Computed values

Task: estimate the WC result for the (010) surface of Mg2TaN3 [C2/m] (9.2 Å film).
Answer: calculated band-gap energy 0.60 eV

Task: estimate the HSE result for the LaPdCuSn2(010) surface [#11] (13.4 Å thick).
Answer: calculated band-gap energy 0.00 eV

Q: What does r²SCAN give for the (0001) surface of D019 WIr3 [P63/mmc] (4.4 Å film)?
A: The calculated band-gap energy is 0.00 eV.

Task: estimate the HSE result for Zn4Si3GeO12 [Cm].
Answer: calculated band-gap energy 5.30 eV

Q: What does HISS give for VSe2 [#160]?
A: The calculated band-gap energy is 0.56 eV.

Q: What does r2SCAN+SOC give for the CaYPt4Sn2(11-20) surface [#187] (6.8 Å thick)?
A: The calculated band-gap energy is 0.00 eV.

Q: What does HSE12s+SOC give for a (100)-cut slab of Pd4Au5 (slab thickness ca. 8 Å, Miller indices {110} in the underlying cubic lattice, Cu substitution at the outermost Au positions)?
A: The calculated band-gap energy is 0.00 eV.

Task: estimate the EV93 result for Mg2AlGa3O8 [#8].
Answer: calculated band-gap energy 3.32 eV

Task: estimate the HSE result for Nb2W4PtAl [#6].
Answer: calculated band-gap energy 0.00 eV

Experiment gives bulk TaReSi (Ima2) a band gap of 0 eV (a metal, no gap).
Task: estimate the r2SCAN+SOC result for the (10-10) surface of TaReSi [P-62m] (5.9 Å film).
Answer: calculated band-gap energy 0.00 eV

Q: What does MS0 give for the TiNb2Ru3(110) surface [#123] (10.7 Å thick)?
A: The calculated band-gap energy is 0.00 eV.

Q: What does HSE give for a (100)-cut slab of Ta4Co5 (slab thickness ca. 12 Å, Miller indices {110} in the underlying cubic lattice, Rh substitution at the outermost Co positions)?
A: The calculated band-gap energy is 0.00 eV.

Q: What does r2SCAN+rVV10 give for the Ca2AsH(100) surface [#129] (8.7 Å thick)?
A: The calculated band-gap energy is 1.62 eV.

Q: What does HSE give for HfNb2Mo [P4/mmm]?
A: The calculated band-gap energy is 0.00 eV.

Task: estimate the r²SCAN result for the Sr2YCu3O6(101) surface [#123] (10.7 Å thick).
Answer: calculated band-gap energy 0.00 eV

Q: What does optB88-vdW give for the Hf5C4N(010) surface [#71] (9.2 Å thick)?
A: The calculated band-gap energy is 0.00 eV.

Q: What does HSE give for AuAlTe2 [#122]?
A: The calculated band-gap energy is 1.14 eV.

Task: estimate the HSEsol result for the Fe3Pd5(110) surface [#123] (7.6 Å thick).
Answer: calculated band-gap energy 0.00 eV

Task: estimate the GW (G0W0 from PBEsol) result for Sn3Si3N8 [#44].
Answer: calculated band-gap energy 2.64 eV

Q: What does LDA give for a (001) film of Ru2Co3 (about 13 Å thick ({110} on the underlying cubic axes))?
A: The calculated band-gap energy is 0.00 eV.

Q: What does HSE give for SnGe3Se3Te [Amm2]?
A: The calculated band-gap energy is 0.58 eV.

Q: What does GW (G0W0 from PBEsol) give for RbSbTe2 [R3m]?
A: The calculated band-gap energy is 1.06 eV.

Q: What does r2SCAN+rVV10 give for the Mg2Cr2O7(110) surface [#12] (9.9 Å thick)?
A: The calculated band-gap energy is 0.57 eV.

Q: What does HSE give for the CoAl2TeO8(010) surface [#65] (9.5 Å thick)?
A: The calculated band-gap energy is 1.24 eV.